crystal, symmetry, system, functional, remark, result, measured
MgSn5Se6, C2/m, -, r²SCAN, -, formation energy -0.56 eV/atom, -
Mn4AgC2As, P-6m2, -, BEEF-vdW, doubtful, electronic density of states near the Fermi level (within about 0.2 eV) 0.471 states/eV per atom, -
Ga2S3, I41md, -1% uniaxial strain along [001], GGA-PBEsol, -, mean atomic volume 24.1 A^3/atom, "unstrained Ga2S3 (Cc): volume 21.34 Å³/atom (294 K, diffraction)"
CoCu2Al4, C2/m, -, EAM (force field), doubtful: it relaxed to a cell whose proportions differ from the given one's by over 8%, bulk modulus 99 GPa, -
cubic titanium dioxide, Fm-3m, -, PET-OMat-S (machine-learned potential), -, mean atomic volume 9.4 A^3/atom, TiO2 (P42/mnm): volume 10.38 Å³/atom (diffraction)
CoCu6, R-3m, -, GGA-PBEsol, -, net magnetic moment μ 0.20 μ_B/atom, -
Y2IrCo3, R-3m, -, LDA, -, electronic density of states near the Fermi level (within about 0.2 eV) 1.270 states/eV per atom; spin polarization near the Fermi level -41.28 %; largest single-site spin moment (m_max) 1.119 Bohr magnetons, -
CdMnSe2, Cm, -, MACE-MPA-0+D3(BJ) (machine-learned potential), -, mean atomic volume 26.9 A^3/atom, -
Ca2YSbO6, Fm-3m, -, HSE, -, calculated band gap 5.03 eV, -
VNi4S4, I-42m, -, PET-OMat-S (machine-learned potential), -, C44 46.43 GPa; Poisson's ratio (Voigt–Reuss–Hill average) 0.322; v_L (polycrystal) 5.865 km s⁻¹; transverse acoustic velocity v_T in polycrystalline form 3.008 km s⁻¹; Debye temperature derived from elastic moduli 404.0 K, -
Sr4Sn3O10, I4/mmm, biaxially strained by +0.8% in the (100) plane, r2SCAN+rVV10, -, m_e* 0.31 m₀, -
A15 V3Pt, Pm-3n, -, PBEsol+DMFT, -, highest long-lived on-site d-electron moment in the paramagnetic (PM) phase 0.306 Bohr magnetons; highest instantaneous on-site magnetic moment of the d electrons 1.905 Bohr magnetons; quasi-particle mass in units of the bare band mass 1.326, -
Ni8Sb2P, C2/m, -, GGA-PBEsol, doubtful: it relaxed to a cell whose proportions differ from the given one's by over 8%, mean atomic volume 12.3 A^3/atom, -
CaSnO3 (calcium stannate), R-3, [0001]–[1-100] shear strain: +0.75%, rigid-ion Morse (force field), -, E_strain 0.150 meV per atom; stress in shear 0.477 GPa, -
NaHg2GaS4, I-42m, biaxially strained by +0.75% in the (001) plane, SOGGA, -, m_e* 0.12 m₀, -
HfZrAg, P4/mmm, -, LDA, -, electronic density of states near the Fermi level (within about 0.2 eV) 0.536 states/eV per atom, -